| crystal | symmetry | system | observed | method | remark | result |
|---|---|---|---|---|---|---|
| thortveitite-type Mg2As2O7 | C2/m | (110) surface, 15.5 Å film | - | PBEsol | - | ionization energy 7.61 eV |
| Sn2S2SeTe | Cm | sheet, 1 layer | - | r2SCAN+D3(BJ) | doubtful: it includes the strain energy of another functional's geometry | formation enthalpy -0.29 eV atom⁻¹ |
| Zn$_{3}$Cd$_{3}$S$_{5}$Te | P3m1 | point defect Al$_\text{Zn}$ (site 1 of 3), 1-in-9 replacement | - | PBE | doubtful: the moment doesn't fit the electron count, so bands are partly filled on this k-mesh | total spin magnetic moment of the cell 0.552 μB; maximum spin magnetic moment on a single atom 0.026 μB |
| thallium lead iodide TlPbI$_{3}$ | Cmcm | (110) face, 13.1 Å thin film | bulk TlPbI3 (Cmcm): band gap 2.3 eV | HSE03 | - | theoretical band-gap energy 2.88 eV |
| orthorhombic tridymite (SiO$_{2}$) | C222$_{1}$ | - | a = 5.034, b = 8.755, c = 8.212 Å (diffraction, on the paper's own axes), density 2.26 g/cm³ (α-tridymite) | PBE | - | lattice parameter a 5.042 Å; cell parameter along the b axis 8.898 Å; lattice constant c 8.397 Å; density 2.119 g/cm3; avg. NN distance r$_{NN}$ 1.620 Å; min. internuclear distance 1.616 Å |
| WC-type NbN | P$\bar{6}$m2 | (11$\bar{2}$0) face, 4.4 Å thin film | - | r²SCAN | - | near-Fermi-level density of states (DOS, window half-width ≈ 0.2 eV) 0.790 states/eV per atom |
| Al$_{2}$Ga$_{2}$P$_{3}$As | Cm | - | - | RPBE | - | theoretical band-gap energy 1.35 eV |
| CoCu intermetallic | P$\bar{6}$m2 | (11$\bar{2}$0) face, 4.9 Å thin film | - | PBE | - | net magnetization 0.88 μ_B/atom |
| AgIn$_{3}$ intermetallic | P6$_{3}$/mmc | point defect Ni$_\text{Ag}$, 1-in-6 replacement | - | PBEsol | - | lattice parameter a 8.809 Å; lattice constant c 3.031 Å; average of the 8 shortest interatomic distances from the doping site 2.776 Å; volumetric strain based on volume per atom -2.188 % |
| BP | I$\bar{4}$m2 | point defect P$_\text{B}^{0}$, 32-atom supercell at +1.5% equibiaxial strain parallel to (001), B-rich growth conditions | - | LAK | doubtful: it includes the strain energy of another functional's geometry | formation energy 5.26 eV |
| ordered Mg$_{0.5}$Zn$_{0.5}$O | P3m1 | point defect Ni$_\text{Zn}$, 1-in-9 replacement | - | PBEsol | - | energy of substitution 2.56 eV |
| lithium iron arsenide LiFeAs | P4/nmm | (100) face, 5.7 Å thin film | - | PBE | - | net magnetization 0.59 μ_B/atom |
| magnesium cadmium zinc sulfide MgCd$_{3}$Zn$_{2}$S$_{6}$ | P3m1 | point defect Li$_\text{Cd}$ (site 2 of 3), 1-in-9 replacement | - | r2SCAN0 | doubtful | total spin magnetic moment of the cell 0.000 μB; maximum spin magnetic moment on a single atom 0.007 μB |
| indium gallium oxide InGaO$_{3}$ | R32 | point defect Ga$_\text{In}^{0}$, 40-atom simulation cell, with respect to the elemental phases | - | LDA | doubtful: it includes the strain energy of another functional's geometry | formation energy -0.26 eV |
| ordered Ti$_{0.5}$Zr$_{0.5}$N | P4/mmm | - | - | r2SCAN+SOC | - | near-Fermi-level density of states (DOS, window half-width ≈ 0.2 eV) 0.410 states/eV per atom; mean magnitude of the group velocity on the Fermi surface 7.410 10⁵ m/s |
| potassium lithium arsenide K$_{2}$LiAs | Cmcm | - | - | PBE | - | lattice parameter a 10.13 Å; cell parameter along the b axis 8.118 Å; lattice constant c 6.004 Å; density 2.153 g/cm3; avg. NN distance r$_{NN}$ 2.953 Å; avg. distance from As to its 2 NNs 2.488 Å |